DFT results

r2SCAN meta-GGA predicts that YAgSi [P-62m] has an average volume per atom of 20 Å3/atom.

r2SCAN meta-GGA predicts that BaPbZr₂O₆ [Fm-3m] has an effective mass of electrons of 0.39 m0.

r2SCAN meta-GGA gives WC-type tantalum mononitride an average volume per atom of 11 Å3/atom. In the lab, it shows a volume of 10.78 Å³/atom (diffraction).

DFT (PBE) predicts that AgSb₂Au [Cmmm] (P = 1.5 GPa) has a density of states within about 0.2 eV of the Fermi energy of 0.385 states/eV per atom and a Fermi velocity averaged over the Fermi surface of 12.25 10⁵ m/s.

EAM (force field) predicts that L10 AuCu [P4/mmm] (biaxial ε∥ = -0.5%, (001) plane) (remark: without LO-TO splitting) has a top zone-centre optical mode of 214 cm-1.

r2SCAN meta-GGA predicts that VN [P63/mmc] (remark: without LO-TO splitting) has a top zone-centre optical mode of 600 cm-1.

GW (G₀W₀@PBE) gives GaAlPSb [Pmm2] (remark: doubtful: the step to a band edge, which was taken from another method's bands, may not hold here) a computed minimum direct energy gap of 1.022 eV.

revPBE+D3(BJ) gives cadmium(II) chloride [R-3m] (+3% equibiaxial strain in (0001), other strain components zero) (remark: doubtful) a directionally averaged hole effective mass (harmonic mean) of 1.431 m0.

DFT (PBEsol) predicts that scandium arsenide [P6₃/mmc] (NiAs-type before relaxation) has a density of states within about 0.2 eV of the Fermi energy of 0.188 states/eV per atom and a relative energy (rocksalt phase = 0) of 88.05 meV/atom.

PET-MAD-S 1.6 (machine-learned potential) gives MgZnSe2 [Cm] (+1.6% biaxial strain in the (100) plane) an average volume per atom of 25 Å3/atom.

DFT-LDA predicts that MoSSe [P-6m2] (uniaxial strain ∥ [1-100]: -0.8%) (remark: without LO-TO splitting) has a top zone-centre optical mode of 465 cm-1. As measured, MoSSe (Janus 2H-type monolayer, P3m1) has a highest zone-centre phonon of 441 cm⁻¹ (monolayer, 298 K, Raman).

MACE-MPA-0 (machine-learned potential) predicts that BaCaYTaO₆ [F-43m] has a formation enthalpy of -3.2 eV/atom.

PET-OMat-S (machine-learned potential) gives YInN2 [R-3m] a formation enthalpy of -0.8 eV/atom.

DFT-LDA predicts that Chevrel phase LuMo₆S₈ (remark: doubtful) has a density of states within about 0.4 eV of the Fermi energy of 0.272 states/eV per atom.

WC gives a sheet of WSSe an EA of 3.8 eV.

LAK predicts that YTiO3 [Pm-3m] (remark: doubtful: it includes the strain energy of another functional's geometry) has an energy difference ΔE with respect to the R-3c phase of 230.0 meV/atom.

DFT (PBE) predicts that an isolated sheet of zinc(II) sulfide has an average two-dimensional elastic modulus E2D of 44.41 N/m.

MACE-MPA-0 (machine-learned potential) gives NaLiTa2O6 [R3] a bulk modulus of 103 GPa.

PET-OMAD-S (machine-learned potential) predicts that ordered AlAs₀.₅Sb₀.₅ [P4/mmm] (P = 1 GPa) has a lowest optical phonon frequency at Γ (imaginary shown as negative) of -64.90 cm-1.

MACE-MPA-0 (machine-learned potential) gives a sheet of SnGeS2Se2 (+2% uniaxial strain along a shortest lattice vector, other dimensions held) a strain-induced change in total energy of 2.830 meV/atom and a 2D uniaxial stress σ (positive in tension) of 1.129 N/m.

DFT (PBEsol) predicts that tricadmium silicate [P4/nmm] (biaxial ε∥ = +0.5%, (001) plane) has a computed minimum direct energy gap of 0.950 eV.

PW91 predicts that Ge₂Sn [P3m1] (biaxial ε∥ = -2.25%, (0001) plane) has a density of states within about 0.4 eV of the Fermi energy of 0.163 states/eV per atom.

DFT (PBEsol) predicts that an isolated sheet of Mg₂PBr has a lowest optical phonon frequency at Γ (imaginary shown as negative) of 52.08 cm-1.

PET-MAD-S 1.6+D3(BJ) (machine-learned potential) gives ordered WS₀.₂₅Se₁.₇₅ [P3m1] (biaxial ε∥ = +2.4%, (0001) plane) an average volume per atom of 21 Å3/atom.